Calculated properties

| Formula | Symmetry | Functional | Remark | Result | experiment |
|---|---|---|---|---|---|
| RbHoTe2 | R-3m, no. 166 | DFT-HSE06 | 4f levels left out | theoretical smallest direct gap 2.94 eV; theoretical band-gap energy (incl. SOC) 1.65 eV; theoretical minimum direct band gap with spin-orbit coupling 2.58 eV | - |
| Sr2ZnSbAs | Cmc21, no. 36 | DFT-HSE06 | - | theoretical smallest direct gap 1.37 eV; theoretical band-gap energy (incl. SOC) 0.63 eV; theoretical minimum direct band gap with spin-orbit coupling 1.31 eV | - |
| Cs3OsF7 | P4/mbm | DFT-HSE06 | - | theoretical smallest direct gap 2.25 eV | - |
| SrPaCl6 | R-3, no. 148 | DFT-HSE06 | - | theoretical smallest direct gap 3.38 eV | - |
| Y2MgNiO6 | R-3, no. 148 | DFT-HSE06 | - | theoretical smallest direct gap 3.46 eV; theoretical band-gap energy (incl. SOC) 2.91 eV | - |
| molybdenum(VI) oxide | Cmcm, no. 63 | DFT-HSE06 | - | theoretical smallest direct gap 1.92 eV; theoretical band-gap energy (incl. SOC) 1.10 eV | MoO3 (orthorhombic alpha-MoO3, Pnma): smallest direct gap 3.2 eV (nanostructure, diffuse reflectance spectroscopy); MoO3 (α, orthorhombic, Pnma): optical gap 3.1 eV (powder, 298 K, approximate, UV-Vis diffuse reflectance) |
| Rb2SmHoTe4 | P2/m, no. 10 | DFT-HSE06 | 4f levels left out | theoretical smallest direct gap 1.90 eV | - |
| AuIn3O6 | P-1, no. 2 | DFT-HSE06 | - | theoretical smallest direct gap 2.94 eV; theoretical band-gap energy (incl. SOC) 2.57 eV; theoretical minimum direct band gap with spin-orbit coupling 2.93 eV | - |
| U2N2S | P-3m1, no. 164 | DFT-HSE06 | - | theoretical smallest direct gap 1.11 eV | - |
| C17H16Cl2FePdS2 | P-1, no. 2 | r2SCAN+rVV10 | - | theoretical smallest direct gap 1.63 eV | - |
| NZP-type SrTi4(PO4)6 | - | DFT-HSE06 | - | theoretical smallest direct gap 4.69 eV; theoretical band-gap energy (incl. SOC) 4.68 eV | - |
| C12H11N3O7 | P-1, no. 2 | r2SCAN+rVV10 | - | theoretical smallest direct gap 2.16 eV | - |
| LiY(CO3)2 | C2/c, no. 15 | DFT-HSE06 | - | theoretical smallest direct gap 7.07 eV; theoretical band-gap energy (incl. SOC) 6.78 eV | - |
| Eu3OsO7 | Cmcm, no. 63 | DFT-HSE06 | - | theoretical smallest direct gap 1.65 eV | - |
| BaSrCu2O4 | P4/mmm | DFT-HSE06 | - | theoretical smallest direct gap 2.26 eV | - |
| RbK2Br3 | Immm | DFT-HSE06 | - | theoretical smallest direct gap 5.61 eV; theoretical band-gap energy (incl. SOC) 5.44 eV; theoretical minimum direct band gap with spin-orbit coupling 5.44 eV | - |
| mercuric fluoride | Fm-3m, no. 225 | DFT-HSE06 | - | theoretical smallest direct gap 2.90 eV; theoretical band-gap energy (incl. SOC) 2.48 eV; theoretical minimum direct band gap with spin-orbit coupling 2.48 eV | - |
| Fr2RuF6 | P-3m1, no. 164 | DFT-HSE06 | - | theoretical smallest direct gap 2.48 eV | - |
| Y3In5O12 | Ia-3d, no. 230 | DFT-HSE06 | - | theoretical smallest direct gap 3.46 eV; theoretical band-gap energy (incl. SOC) 3.46 eV | - |
| K2Sc2USe6 | C2/m, no. 12 | DFT-HSE06 | - | theoretical smallest direct gap 2.40 eV | - |
| Tl3LaPu2S6 | C2/m, no. 12 | DFT-HSE06 | - | theoretical smallest direct gap 2.70 eV | - |
| Cs3TiF8 | Cmcm | DFT-HSE06 | - | theoretical smallest direct gap 4.41 eV | - |
| NpCCl | C2/m | DFT-HSE06 | - | theoretical smallest direct gap 0.52 eV | - |
| BaWO3(SeO3) | P21/c | DFT-HSE06 | - | theoretical smallest direct gap 5.17 eV; theoretical band-gap energy (incl. SOC) 4.97 eV; theoretical minimum direct band gap with spin-orbit coupling 5.11 eV | - |